Calculated properties

At the HISS+SOC level, WHfNa2O6 (R-3, #148) shows an electron effective mass of 0.56 mₑ.
According to PBEsol, GaSb4P2As3 (I-4m2, #119) has an average DOS within approximately ±0.2 eV of the Fermi level of 0.340 states/eV per atom.
According to r2SCAN+D3(BJ), AgGaSeTe (Cc) (at 1.5 GPa) has a calculated band gap Eg of 0.83 eV.
According to r2SCAN+SOC, CdNi5 (P4/mmm, #123) has an average DOS within approximately ±0.2 eV of the Fermi level of 1.139 states/eV per atom, a maximum local spin moment of 0.779 μ_B and a largest orbital moment magnitude on any atom of 0.060 μ_B.
At the TM level, orthorhombic KCN (Pmmn, #59) shows a formation enthalpy of -0.33 eV/atom. In the lab, KCN (Fm-3m) shows a formation enthalpy of -113 kJ/mol, or -0.3904 eV/atom (298 K).
At the RPA@r2SCAN level, Na5H4F (C2/m, #12) shows a formation enthalpy of -0.85 eV/atom.
At the r2SCAN level, SnLa2SrO6 (R-3, #148) (-4.5% uniaxial strain along [11-20]) shows an ε(0) of 24.0.
At the r2SCAN level, GaAuTi (F-43m, #216) shows a VRH shear modulus G of 50.37 GPa, an E_Hill of 134.0 GPa, a C11 of 172.3 GPa, a C12 of 111.7 GPa and a C44 of 70.78 GPa.
At the PBEsol level, Cu2SrSiSSe3 (P1, #1) shows a formation enthalpy of -0.78 eV/atom.
At the HSE06 level, GaK4Br5 (I4, #79) shows a calculated band gap Eg of 4.33 eV.
According to LDA, TaRuCoMg (F-43m) has a formation enthalpy of -0.26 eV/atom.
At the LDA level, Al2NiAg3La2 (P3m1, #156) (remark: doubtful: it includes the strain energy of another functional's geometry) shows a formation enthalpy of -0.30 eV/atom.
At the LDA level, Zn2La2I (P-6m2, #187) shows an average DOS within approximately ±0.2 eV of the Fermi level of 0.977 states/eV per atom.
According to r2SCAN+D4, antifluorite Li2O (+3% uniaxial strain along [001]) has a mean atomic volume of 8.1 Å³ per atom. In experiments on unstrained Li2O (Fm-3m), the volume is 8.26 Å³/atom (diffraction).
According to MACE-MPA-0 (machine-learned potential), Ga3AlSr4O10 (Fmm2, #42) has a formation enthalpy of -2.60 eV/atom.
According to HSE06, Al2Sr3As3P (C2, #5) (+1.2% uniaxial strain along [100]) (remark: without LO-TO splitting) has a highest-frequency Γ mode without LO–TO splitting of 394 cm-1.